Simulation summary

[r2SCAN meta-GGA] Sr4Pd3Sn in Pmm2: volume per atom = 29.8 Å^3/atom
[DFT (PBEsol)] Ca4Au2O in P21/m: volume per atom = 25.4 Å^3/atom
[Tersoff (force field)] ordered Ge0.125Si0.875 in Cm, -1.6% biaxial strain in the (010) plane: volume per atom = 19.9 Å^3/atom
[r²SCAN+D3(BJ)] Zr2TiS2Se4 in P3m1: volume per atom = 23.4 Å^3/atom
[DFT (PBEsol)] LiMnAsO in Pmma: volume per atom = 13.7 Å^3/atom
[SCAN] InAl3B2N6 in P3m1, at 10 GPa: volume per atom = 9.3 Å^3/atom
[SevenNet-0 (machine-learned potential)] Co2Ni3Pt5Cu6 in P1, P1 order with 62% unlike pairs: volume per atom = 12.8 Å^3/atom
[r2SCAN meta-GGA] KGaSiS4 in I-4, I-4 order with 100% unlike pairs: volume per atom = 24.9 Å^3/atom
[rVV10] Pb4H6Cl10Si4 in P-1, at 1.5 GPa: volume per atom = 22.2 Å^3/atom
[r2SCAN meta-GGA] TiSn3S8 in R-3m, +2% biaxial strain in the (11-20) plane: volume per atom = 23.5 Å^3/atom
[rVV10] C2H9N11O8 in C2/c, at 1 GPa: volume per atom = 8.8 Å^3/atom [lab value: C2H9N11O8 (C2/c) at ambient pressure: volume 9.28 Å³/atom (150 K, diffraction)]
[DFT (PBEsol)] CsHTe in P21/m: volume per atom = 37.6 Å^3/atom
[DFT-LDA] chalcopyrite lithium gallium telluride: volume per atom = 28.2 Å^3/atom
[DFT (PBEsol)] ZnCuAl4O8 in F-43m, at 8 GPa: volume per atom = 9.1 Å^3/atom
[PET-OMat-S (machine-learned potential)] Li2MgGe in F-43m: volume per atom = 16.7 Å^3/atom
[HSE06 hybrid DFT] In2Ga3P4As in Cm, -1% uniaxial strain along [100]: volume per atom = 22.7 Å^3/atom
[DFT (PBEsol)] LiTiSe2 in R-3m: volume per atom = 17.8 Å^3/atom
[PET-OMat-S (machine-learned potential)] Mn2CoSn3 in Cmmm: volume per atom = 18.5 Å^3/atom
[r2SCAN meta-GGA] IrCo2PdGa4 in R-3m: volume per atom = 13.2 Å^3/atom
[r²SCAN+D3(BJ)-ATM] Si2C3 in Imma, +0.8% biaxial strain in the (010) plane: volume per atom = 11.2 Å^3/atom
[SevenNet-0 (machine-learned potential)] In3Ga4Sb3As4 in R3m, at 6 GPa: volume per atom = 26.0 Å^3/atom
[PET-OMat-S (machine-learned potential)] Fe7Ni in Cmmm, +2.4% biaxial strain in the (001) plane: volume per atom = 11.8 Å^3/atom
[r2SCAN meta-GGA] BaPbTa2O6 in P4/mmm: volume per atom = 13.6 Å^3/atom
[DFT (PBEsol)] AgSO4 in I-4: volume per atom = 13.8 Å^3/atom
[PET-OMAD-S (machine-learned potential)] LiCuSnTe3 in P21/m: volume per atom = 26.0 Å^3/atom
[r2SCAN meta-GGA] Zn8Si in I4/mmm: volume per atom = 14.5 Å^3/atom
[r2SCAN meta-GGA] Mg2LaBiO6 in R3: volume per atom = 12.6 Å^3/atom
[EAM (force field)] CoPt2Ni5 in I4/mmm, +1.5% uniaxial strain along [001]: volume per atom = 11.7 Å^3/atom
[r2SCAN meta-GGA] CdZn4SeTe4 in Cm: volume per atom = 28.6 Å^3/atom
[PET-MAD-S 1.6 (machine-learned potential)] A15 niobium-germanium, -1% biaxial strain in the (111) plane: volume per atom = 17.0 Å^3/atom [lab value: unstrained Nb3Ge (Pm-3n): volume 17.25 Å³/atom (diffraction)]
[r2SCAN meta-GGA] alpha-NbPt3, -0.5% biaxial strain in the (001) plane: volume per atom = 15.6 Å^3/atom [lab value: unstrained NbPt3 (P21/m): volume 15.35 Å³/atom (diffraction)]
[r2SCAN meta-GGA] full-Heusler TiFe2Si: volume per atom = 11.3 Å^3/atom